We ran r2SCAN meta-GGA on a substitutional Cd impurity at the Rh site in CuRhSnSe4 (space group #74) (on 1 of 4 sublattice sites) (remark: doubtful) and found that its total magnetization of the cell is 0.464 μB and its highest spin moment of any atom is 0.035 μB.

We ran HISS on CuSnSb (space group #156) and found that its computed VBM–CBM gap is 0.00 eV.

We ran PET-OMat-S (machine-learned potential) on YbZn2As2(11-20) (space group #164) (6.2-Å-thick slab) and found that its surface energy per unit area is 0.63 J/m².

When ordered TiIn0.5Ga0.5(1 1 0) (space group #123) (4.1-Å-thick slab) is calculated with DFT-LDA (remark: doubtful: it includes the strain energy of another functional's geometry), the surface energy per unit area is 1.73 J/m².

When Mn2Zr2CGe2(1 0 0) (space group #139) (9.5-Å-thick slab) is calculated with HSE03, the net magnetic moment μ is 1.05 μB/atom.

When a substitutional Pt impurity at the Au site in La2AuIn8 (space group #123) (on 1 of 4 sublattice sites) is calculated with OFR2 (remark: doubtful: it includes the strain energy of another functional's geometry), the ΔE_sub is -1.05 eV.

When Mg2AgInS4(0 1 0) (space group #8) (6.1-Å-thick slab) is calculated with HSE06 hybrid DFT, the surface energy per unit area is 0.51 J/m².

When the (110) surface of Cs2AgFeCl6 (space group Fm-3m) (14.3 Å film) is calculated with HSEsol (remark: not the ground state), the net magnetic moment μ is 0.50 μB/atom.

We ran r2SCAN meta-GGA on Ca5MnP4 (space group #8) (remark: not the ground state) and found that its cell length a is 16.53 Å, its b-axis lattice constant is 4.092 Å and its c-axis length is 7.185 Å.

When a substitutional Cd impurity at the Au site in AuCr4GaS8 (space group #216) (on 1 of 4 sublattice sites) is calculated with GGA-PBEsol (remark: not the ground state; doubtful), the spin polarisation near the Fermi level is -17.04 %.

We ran HSE06 hybrid DFT on the (110) surface of Y4RuNi3 (space group P4/mmm) (4.7 Å film) and found that its computed VBM–CBM gap is 0.00 eV.

When a substitutional Pb impurity at the Sn site in YRh2Sn (space group #123) (on 1 of 8 sublattice sites) is calculated with MACE-MPA-0 (machine-learned potential), the ΔE_sub is 0.80 eV.

We ran GGA-PBEsol on ZrTiCu(1 0 0) (space group #129) (7.6-Å-thick slab) and found that its mean density of states in a window of roughly ±0.2 eV centred on EF is 1.190 states/eV per atom.

We ran HSE06 hybrid DFT on ordered Cd0.25Hg0.25Zn0.5Te(0 1 0) (space group #8) (11.1-Å-thick slab) and found that its surface energy per unit area is 0.17 J/m².

When perovskite CaCrO3(0 0 1) (10.5-Å-thick slab) is calculated with HSE06 hybrid DFT (remark: not the ground state), the highest spin moment of any atom is 1.839 μB.

When YNiSiN(1 0 0) (space group #129) (7.2-Å-thick slab) is calculated with r2SCAN+rVV10, the surface energy per unit area is 2.06 J/m².

When HgSbTeI(0 1 0) (space group #8) (10.6-Å-thick slab) is calculated with PET-OMat-S (machine-learned potential), the surface energy per unit area is 0.25 J/m².

When Cs2Cd2OSe2(0 1 0) (space group #12) (4.3-Å-thick slab) is calculated with r2SCAN meta-GGA, the VBM depth below vacuum is 3.08 eV.

When a substitutional Sn impurity at the Ir site in IrGe4 (space group #152) (on 1 of 6 sublattice sites) is calculated with DFT-LDA (remark: doubtful: it includes the strain energy of another functional's geometry), the ΔE_sub is 2.96 eV.

We ran HSE06 hybrid DFT on Sc2Te3 (space group #148) and found that its electron effective mass is 0.59 m_e.

We ran r2SCAN+rVV10+SOC on ScIn2N3(0 1 0) (space group #71) (7.0-Å-thick slab) and found that its EA is 3.35 eV.

We ran vdW-DF-cx on Mg substituting for Pt (next to 3 Pt and 3 Te) in Pt2Te3 (space group C2/m) (1 in 12) (remark: doubtful: it includes the strain energy of another functional's geometry) and found that its ΔE_sub is -0.03 eV.

When tetragonal SrTiO3 is calculated with GAM, the computed widest gap in the density of states around EF is 1.800 eV and the computed E_LUMO − E_HOMO is 1.800 eV. Experiment gives it a band gap of 3.26 eV (perovskite, single crystal, 3 K, optical absorption).

When Cd substituting for Ru in RuN2 (space group Pnnm) (1 in 8) is calculated with GGA-PBEsol, the mean density of states in a window of roughly ±0.4 eV centred on EF is 0.396 states/eV per atom.